Calculated properties

Sn2OBr2 (space group C2/m) | r2SCAN+rVV10 | formation energy -1.0 eV per atom
orthorhombic BiCl3 (space group Pnma) | r2SCAN+D4 | density-of-states mass of the electrons 2.07 mₑ | electrons' least distance to the next band, among the states near their edge 0.00 eV | electron mass in the lightest direction 0.56 mₑ | electron mass in the heaviest direction 1.44 mₑ | electrons' distance to the next band at their edge 0.13 eV | density-of-states mass of the holes 5.31 mₑ
hexagonal KGeSiH (space group P63mc) | r2SCAN with independent particles and r2SCAN's gap, at long wavelengths | long-wave birefringence by independent particles 0.603 | long-wave refractive index by independent particles 2.85
monoclinic YReC (space group C2/m) | r2SCAN+rVV10 | formation energy -0.2 eV per atom
cubic Rb2SnCl6 (space group Fm-3m) | r2SCAN+rVV10 | formation energy -1.8 eV per atom [experiment: formation enthalpy -1.761 eV/atom (powder, 298 K, solution calorimetry)]
K2NbO3(OH) (space group Pc) | r²SCAN | electronic permittivity 3.67 | lowest optical vibration at Γ 35 cm⁻¹ | highest vibration at Γ, with the longitudinal shift 3762 cm⁻¹ | mean frequency of the polar vibrations 134 cm⁻¹
Y10C4I11 (space group C2/m) | r2SCAN+rVV10 | formation energy -1.3 eV per atom
monoclinic ZrTi2S6 (space group C2/m) | r2SCAN, of the electrons alone, at long wavelengths | birefringence 1.327 | refractive index 3.498